Simulation summary

RbAg3S2 (P-3m1) was studied in r2SCAN+rVV10, where its average volume per atom equals 27 Å³ per atom. As measured, RbAg3S2 (C2/m) has a volume of 23.08 Å³/atom (diffraction).
CaMnO<sub>3</sub> (Fddd) was studied in r2SCAN+U, where its density equals 3.98 g/cm^3.
Within r2SCAN, Li<sub>2</sub>SiO<sub>3</sub> (C222<sub>1</sub>) is found to have an energy above the convex hull of competing phases of 34 meV atom⁻¹.
Li<sub>2</sub>TaNbO<sub>4</sub> (I-4m2) was studied in r2SCAN, where its calculated electronic band gap equals 0.0 eV.